Cu6SbAsS8 (Pm), -2.4% biaxial strain in the (100) plane by PBE → mean density of states in a window of roughly ±0.4 eV centred on E_F 0.285 states/eV per atom, E_strain 10.38 meV per atom, mean biaxial stress (tension positive) -3.503 GPa
orthorhombic ZnSb (Pbca), at 6 GPa by PBEsol → unit cell dimension a 5.964 Å, length of lattice vector b 7.492 Å, cell length c 7.812 Å, ρ 7.123 g/cc, mean nearest-neighbour distance 2.562 Å, shortest Sb nearest-neighbour distance 2.562 Å; vs lab value: ZnSb (Pbca): a = 6.218, b = 7.741, c = 8.115 Å (diffraction, on the paper's own axes); ZnSb (orthorhombic, Pbca) at ambient pressure: density 6.33 g/cm³ (298 K)
Mg3Zn2Cd3Se8 (Pm), using the Mg3Zn2Cd3S8 cell parameters by r2SCAN → electron band mass 0.14 m_e
GeHf5N8 (Pm) by PBEsol → Debye temperature (elastic) 311.5 K
hexagonal zinc selenide, +2% equibiaxial strain in (0001) by PET-OMAD-S+D3(BJ) (machine-learned potential) → E_strain 7.217 meV per atom, mean biaxial stress (tension positive) 2.606 GPa
TaNbSb2O10 (Pm) by PBEsol → unit cell dimension a 3.864 Å, length of lattice vector b 3.827 Å, cell length c 13.03 Å, ρ 5.840 g/cc, mean nearest-neighbour distance 1.918 Å, cell angle beta (conventional cell) 91.90 deg
HfSnS2Se2 (P3m1) by HSE06@PBE → calculated energy band gap 1.31 eV
Zn6Bi3As (R-3m) by r2SCAN+D4 → mean density of states in a window of roughly ±0.2 eV centred on E_F 0.281 states/eV per atom
MoAg (P21/m) by PBEsol → mean density of states in a window of roughly ±0.2 eV centred on E_F 0.527 states/eV per atom
AgCuAl (Imm2), uniaxially strained by +3% along [001], zero transverse strain by r2SCAN → mean density of states in a window of roughly ±0.2 eV centred on E_F 0.230 states/eV per atom, ⟨v_F⟩ 11.47 10⁵ m/s
calcite-type barium carbonate by PBEsol → minimum optical phonon frequency ω_min at the Γ point (imaginary modes negative) -66.71 cm⁻¹, direction-averaged optical dielectric constant 2.729, orientationally averaged refractive index in the long-wavelength limit 1.652, birefringence (n_e − n_o) -0.161; vs lab value: BaCO3 (witherite, Pnma): refractive index 1.6 (powder, pigment, direction-averaged), size of the birefringence 0.148 (single crystal, at 589 nm)
PdNi3Ag2Sn2 (Pm), +1.5% equibiaxial strain in (010) by revTPSS → mean density of states in a window of roughly ±0.2 eV centred on E_F 0.586 states/eV per atom
layered perovskite rubidium lanthanum tantalate by HSE06@PBE → calculated lowest direct bandgap 4.310 eV
Y2ScInN4 (R3m) by PET-OMAD-S (machine-learned potential) (remark: without LO-TO splitting) → highest-frequency Γ mode without LO–TO splitting 598 cm⁻¹
TaRu11 (R32) by GFN1-xTB (tight binding) → incompressibility 229 GPa
GeSi7 (P-4m2) by HSE06@PBE → calculated lowest direct bandgap 1.240 eV
Al3NPAs (P3m1) by PET-OMat-S (machine-learned potential) → incompressibility 88 GPa
RbLiS (P63/mmc) by PBEsol → elastic stiffness constant C33 44.02 GPa, elastic stiffness constant C44 17.89 GPa, Hill-averaged Poisson ratio 0.220, longitudinal wave velocity of the polycrystalline aggregate 4.360 km s⁻¹, transverse sound velocity v_t of the polycrystalline aggregate 2.612 km s⁻¹, Debye temperature (elastic) 296.0 K
Cs2Se3 (Cmc21) by r2SCAN → electron band mass 0.53 m_e
ScAl3B2N6 (P3m1) by PBE → electron band mass 2.54 m_e
ScGaN2 (P4/mmm) by WC → mean atomic volume 10.5 Å^3/atom
Ga2AlPAs2 (I-4m2), +2% equibiaxial strain in (001) by PBE → strain perpendicular to the (001) plane -1.762 %
Ge2ZrTiO6 (P4mm) by LDA → hole effective mass (harmonic mean over directions) 0.612 m_e
SbNbS4 (Cmmm) by r2SCAN → mean density of states in a window of roughly ±0.2 eV centred on E_F 0.256 states/eV per atom